Computed values

1. tetragonal CaAg₈Al₇Te₁₆ [I4̄, No. 82]: HSEsol volume 30.5 Å³ per atom
2. rhombohedral Ga₂Al₂C₃ [R3̄m, No. 166]: HSE06 volume 11.9 Å³ per atom
3. LiCuTe [F-43m]: r2SCANh volume 18.9 Å³ per atom
4. CuV2O6 [P-1]: r2SCAN+U volume 12.3 Å³ per atom
5. monoclinic MnSn(PO₄)₂ [P2₁/m, No. 11]: HSE06 volume 12.6 Å³ per atom
6. triclinic Cd₃₆BSe₂₄S₁₂ [P1, No. 1], NSP calculation: r2SCAN+rVV10 volume 27.0 Å³ per atom
7. cubic Mg₂₇TeSe₂₆ [Fm3̄m, No. 225]: r2SCANh volume 20.6 Å³ per atom
8. orthorhombic Cd₃ZnO₄ [Pmn2₁, No. 31]: r2SCAN+rVV10 volume 14.8 Å³ per atom
9. monoclinic CaAl(HPO₄)(PO₄)·2H₂O [P2₁, No. 4]: r2SCAN+rVV10 volume 10.8 Å³ per atom
10. tetragonal Pr₂HgO₂ [I4/mmm, No. 139]: r2SCAN volume 21.6 Å³ per atom
11. LiGaO2 [Pna21]: r2SCAN volume 10.7 Å³ per atom [measured: volume = 10.75 Å³/atom (diffraction)]
12. tetragonal Pu₂ZnBi₄ [P4̄m2, No. 115]: r2SCAN volume 29.2 Å³ per atom